## ZnIr7 in Fm-3m, neutral Zn-on-Ir antisite defect (next to 12 Ir), 32-atom simulation cell
DFT (PBEsol) results
density of states within about 0.4 eV of the Fermi energy: 0.787 states/eV per atom

## In4P3As(11-20) surface in R3m, 4.2 Å thick film
HSE12 results
ionization potential: 5.88 eV

## TaTiB3(001) surface in Cmcm, 10.7 Å thick film
HSE06 hybrid DFT results
density of states within about 0.2 eV of the Fermi energy: 0.244 states/eV per atom

## BaSe3 in Cmcm
DFT-LDA results
remark: doubtful: the gap is so narrow that the bands may be crossed or inverted
theoretical band gap E_g: 0.13 eV
measured: BaSe3 (P-421m): band gap = 1.6 eV (powder, optical absorption edge)